orthorhombic O3PdRa2 [Immm] was studied in HISS, where its calculated energy gap equals 2.44 eV.
tetragonal Cu2LaLuO2Se2 [P4mm] (-1.6% uniaxial strain along [100]) was studied in HSE06, where its calculated energy gap equals 2.12 eV.
Within LDA, Cu2MnGeSe4 [I-42m] is found to have a calculated energy gap of 0.00 eV. Experimentally, Cu2MnGeSe4 (Pmn21) has a band gap of 1.48 eV.
Within DD-RSH-CAM+SOC, trigonal CdS4Se2Zn5 [P3m1] (+2.25% shear strain between [11-20] and [1-100]) is found to have a calculated energy gap of 2.16 eV.
triclinic LiC2HO2 [P-1] was studied in PBEsol, where its calculated energy gap equals 3.14 eV.
Within SCAN, tetragonal AuTa [P4/nmm] (+2.4% uniaxial strain along [100], other dimensions held) is found to have a calculated energy gap of 0.00 eV.
Within HSE06, monoclinic Cd2K2S4Sr [C2/m] is found to have a calculated energy gap of 2.69 eV.
monoclinic Hf3N4 [C2/m] was studied in HSE06, where its calculated energy gap equals 1.93 eV. Experiment gives Hf3N4 (cubic (c-Hf3N4), I-43d) a band gap of 1.8 eV.
tetragonal Al5CoRu4 [P4/mmm] was studied in HSE06, where its calculated energy gap equals 0.00 eV.
tetragonal AgN2P [I-42d] (at 16 GPa) was studied in HSE06, where its calculated energy gap equals 3.71 eV.
tetragonal Ga2GeN4Zn [I-4] was studied in r2SCAN+D3(BJ)-ATM, where its calculated energy gap equals 2.00 eV. In experiments on Ga2GeN4Zn (alloy, P63mc), the band gap is 3.02 eV.
Within LDA, orthorhombic Li2NaRh3Sn3Zr3 [Imm2] (at 9 GPa) is found to have a calculated energy gap of 1.41 eV.